DFT results

At the r2SCAN level, MnFe2Si (P4/mmm, #123) (remark: doubtful) shows an energy of formation of -0.23 eV per atom.

According to r2SCAN, tin(II) telluride (P6_3/mmc, #194) has a density of 6.203 g/cm³, a mean distance to the nearest neighbour of 3.212 Å, a lattice constant a of 4.399 Å, a lattice constant c of 7.869 Å and a mean distance from Sn to its 6 nearest neighbours of 3.212 Å. Measurements on SnTe (Fm-3m) find a density of 6.15 g/cm³ (solid at the melting point).

At the rVV10 level, NiPtO4 (P-3m1, #164) (superlattice, 1/1 stacking) shows an energy of formation of -0.65 eV per atom.

According to r2SCAN, Ba2PtAu (R3m, #160) has an energy of formation of -0.70 eV per atom.

According to PBEsol, ZnRuPt3 (P2/c) (2 + 2 superlattice) has a density of states within about 0.4 eV of the Fermi level of 1.002 states/eV per atom.

According to PBEsol, Ce2NiZn3 (Pmm2) has a density of 8.016 g/cm³, a mean distance to the nearest neighbour of 2.679 Å, a lattice constant a of 3.238 Å, a lattice constant b of 4.448 Å, a lattice constant c of 7.696 Å and a mean distance from Ce to its 14 nearest neighbours of 3.066 Å.

At the PET-OMat-S (machine-learned potential) level, Ti2Nb2MoCo3 (P4mm, #99) (superlattice, 2/2 stacking) shows a volume of 14.6 Å³ per atom.

According to HSE06+D3(BJ), a sheet of Ni3GaTe2 (bilayer, 180° twist, Te on top of Te) has a density of states within about 0.2 eV of the Fermi level of 0.404 states/eV per atom.

According to HSE06+D3, a sheet of SiP (two layers, parallel, P over Si) has a lattice constant a of 3.499 Å, a mean distance to the nearest neighbour of 2.253 Å, a height between the outermost atoms of 12.18 Å and a spacing of the two layers' centres of 7.821 Å.

At the PBEsol level, CaCoSn (P4/nmm, #129) shows a volume of 21.6 Å³ per atom.

According to M11, delafossite copper gallium oxide has a calculated band gap of 8.92 eV. As measured, it has a band gap of 2.55 eV (powder, optical absorption).

At the LAK level, Ni2PdPtSi2 (P4mm, #99) (superlattice, 1/1 stacking) (remark: doubtful: it includes the strain energy of another functional's geometry) shows an energy of formation of -0.56 eV per atom.